Computed values

Compound, Symmetry, Case, experiment, Functional, Remark, Calculated energy band gap [eV]
Ti2CoPd2Si4, P-3m1, -0.8% uniaxial strain along [11-20], -, HSE, -, 0.00
Au2Ag6Bi, Immm, at 3 GPa, -, HSE, -, 0.00
Rb2CsNbO4, I-42m, +1.5% shear strain between [001] and [100], -, GW (G0W0@HSE06), -, 5.65
AgC4N3, Ima2, +0.8% biaxial strain in the (010) plane, -, LC-ωPBE, -, 10.03
Ta2SnSe4, Imm2, -, -, rev-vdW-DF2, -, 0.00
W2VSnS8, Imm2, -, -, HSE12s, -, 0.00
Cr3As2O8, P-1, -, -, evGW@r2SCAN, not the ground state, 4.20
HfPdNiGa, F-43m, -, -, rMS-RPBEl, -, 0.00
MgNbFeAl, F-43m, -, -, LDA, -, 0.56
cubic perovskite SrFeO3, -, -, "SrFeO3 (Pm-3m): band gap = 0.0 eV (film, ellipsometry)", r²SCAN, -, 0.00
CdSiO3, R-3, -, "CdSiO3 (P21/c): band gap = 5.1 eV (powder, 10 K, synchrotron UV-VUV luminescence excitation edge)", GGA-PBEsol, -, 2.40
Na2AuCuSe2, C2/m, -, -, SG4, -, 0.54
CaMgSb, I4/mmm, "-3% uniaxial strain along [001], other dimensions held", -, BEEF-vdW, -, 0.00
YTaPb, P4/nmm, on the lattice of YTaGe, -, HSE, -, 0.00
anti-K2NiF4-type Ca4Bi2O, -, +3% biaxial strain in the (100) plane, -, SOGGA11-X, -, 2.71
Co8P8Te5Se3, P1, -1% biaxial strain in the (001) plane, -, TPSSh, -, 1.01
MnFe6, C2/m, -, -, HSE, not the ground state; doubtful: it relaxed to a cell whose proportions differ from the given one's by over 8%, 0.00
CaAt2, P-3m1, -, -, HSE06+D3, -, 3.91
C28H24N2O4S4, P-1, at 3 GPa, -, rVV10, doubtful: the cell isn't fully relaxed, 0.68
NbP2, C2/m, "-3% biaxial strain in the (010) plane, other dimensions held", -, HSE, -, 0.00
Nb2SnVS8, Pmm2, -, -, HSE06+D3(BJ), -, 0.00
BaSc2HfO6, P4/mmm, -, -, r2SCAN0, -, 3.72
NaCl-type CdTe, -, "+1.6% uniaxial strain along [001], other dimensions held", unstrained CdTe (F-43m): band gap = 1.5 eV (bulk), r²SCAN, -, 0.00
Lu2Si2Se7, C2/m, -, -, r2SCAN50, -, 3.71